Within r2SCAN meta-GGA, orthorhombic ordered Sc₀.₈In₀.₂N in Immm is found to have a CBM effective mass of 0.34 m0.
monoclinic HfPtS₂Se₂ in P2/m was studied in PBE+D3(BJ) (remark: doubtful), where its CBM effective mass equals 0.46 m0.
Within MS2, orthorhombic Ca₂CdI₂MgN₂ in Cmm2 is found to have a CBM effective mass of 0.27 m0.
Within DFT (PBE), YTi2NbO8 in I-4 (remark: doubtful) is found to have a CBM effective mass of 1.54 m0.
ScInN2 in R-3m (+3% uniaxial strain along [0001]) was studied in DFT (PBEsol), where its CBM effective mass equals 0.61 m0.
Within DFT (PBE), M'-O₄TaY (+1.6% uniaxial strain along [100], other dimensions held) is found to have a CBM effective mass of 1.87 m0.
A free-standing 2D crystal of ordered Bi₂Se₀.₅Te₂.₅ (+1% uniaxial strain along a shortest lattice vector) was studied in DFT (PBE), where its CBM effective mass equals 0.10 m0.
Within vdW-DF-cx, K5CuSb2 in R-3m (+2.4% biaxial strain in the (0001) plane, other dimensions held) is found to have a CBM effective mass of 0.19 m0.
Within DFT (PBEsol), monoclinic AlBIn₂N₄ in Cm (on the lattice of Ga2AlBN4) is found to have a CBM effective mass of 0.31 m0.
Within DFT (PBEsol), monoclinic ordered Sn₀.₂Si₀.₈C in Cm is found to have a CBM effective mass of 0.29 m0.
Within DFT (PBE), monoclinic HfO₆Sr₂Ti in C2/m (remark: doubtful) is found to have a CBM effective mass of 0.77 m0.
tetragonal GeHf₂O₈Si in I4̄ was studied in DFT-LDA, where its CBM effective mass equals 1.17 m0.
Within LAK, monoclinic LaLuNbO₈Ta in P2 (-2% biaxial strain in the (010) plane) is found to have a CBM effective mass of 3.02 m0.
Within r2SCAN+D3(BJ), Li4GeO4 in Cmcm is found to have a CBM effective mass of 0.57 m0.
monoclinic MgN₄Si₂Zn in P2₁ (-3% uniaxial strain along [001]) was studied in DFT-LDA, where its CBM effective mass equals 0.36 m0.
Within r2SCAN+rVV10, monoclinic Ge₄SSe₂Te in Pm (+2% biaxial strain in the (001) plane) is found to have a CBM effective mass of 0.23 m0.
MgZn2Te3 in P-4m2 (+4.5% shear strain between [100] and [001]) was studied in DFT (PBEsol), where its CBM effective mass equals 0.11 m0.
Within AM05, hexagonal H₇ReSr₃ in P6₃/mmc (+1.5% uniaxial strain along [0001]) is found to have a CBM effective mass of 0.95 m0.
w-BN in P63mc was studied in DFT-LDA, where its CBM effective mass equals 0.41 m0.
Within DFT (PBE), orthorhombic Ba₂O₆TiZr in Pmm2 is found to have a CBM effective mass of 0.73 m0.
cubic O₆Pb₂SnTi in Fm3̄m was studied in DFT (PBE), where its CBM effective mass equals 0.28 m0.
Within DFT (PBE), monoclinic Al₆As₅P in Pm (-4.5% biaxial strain in the (001) plane, other dimensions held) is found to have a CBM effective mass of 0.29 m0.
orthorhombic Ca₂O₆SnTi in Amm2 was studied in DFT (PBEsol), where its CBM effective mass equals 1.38 m0.
Na5Cl3I2 in C2/m was studied in DFT (PBE), where its CBM effective mass equals 0.35 m0.
monoclinic Li₂O₂Pb in C2/c was studied in DFT (PBE), where its CBM effective mass equals 0.61 m0.
GaN (+1% uniaxial strain along [11-20]) was studied in PW91, where its CBM effective mass equals 0.15 m0. In experiments on unstrained GaN (P63mc), the electron mass is 0.22 m_e (300 K, experimental literature value).
cubic C₆Cs₂IrLiN₆ in Fm3̄m (+3.6% biaxial strain in the (001) plane) was studied in DFT-LDA, where its CBM effective mass equals 0.57 m0.
Within DFT (PBE), SrSnTi2O6 in I-42m (remark: doubtful) is found to have a CBM effective mass of 0.70 m0.
Within LDA+U, rhombohedral Bi₂O₆PbTi in R3 (+2% biaxial strain in the (0001) plane) is found to have a CBM effective mass of 0.71 m0.
orthorhombic AlNbO₄ in Cmmm (+2% biaxial strain in the (001) plane) was studied in DFT (PBE), where its CBM effective mass equals 0.82 m0.
cubic O₃SnTi was studied in WC (remark: doubtful), where its CBM effective mass equals 0.64 m0.
orthorhombic LuNaO₆Ti₂ in Amm2 (at 2.5 GPa) was studied in DFT (PBE) (remark: doubtful: the k-points may have missed a band edge, or a crossing of bands), where its CBM effective mass equals 1.74 m0.